crystal, space group, case, experimental value, theory, remark, highest zone-center phonon [cm-1]
HgSeTeZn, No. 156, -, -, PET-OMat-S (machine-learned potential), without LO-TO splitting, 206
CsF₆KPb, No. 156, (0001) in-plane biaxial strain of -2%, -, DFT (r2SCAN), without LO-TO splitting, 512
HfO₃Sr, No. 63, in the SrPtO₃ lattice, -, DFT (PBEsol), without LO-TO splitting, 825
O₂S, No. 41, external pressure of 1 GPa, O2S (Aea2) at ambient pressure: highest zone-centre phonon = 1322 cm⁻¹ (infrared absorption), PET-OMAD-S+D3(BJ) (machine-learned potential), without LO-TO splitting, 1272
ordered AlAs₀.₇₅Sb₀.₂₅, No. 156, in the Ga₄As₃Sb lattice, -, DFT (PBEsol), without LO-TO splitting, 378
CsNa₂NbO₄, No. 121, -, -, DFT (PBEsol), without LO-TO splitting, 798
ordered Cd₀.₂Zn₀.₈S, No. 160, sheared by +3.6% between the [0001] and [112̄0] axes, -, DFT (PBEsol), without LO-TO splitting, 342
AlAsCaO, No. 186, -, -, SOGGA11, without LO-TO splitting, 783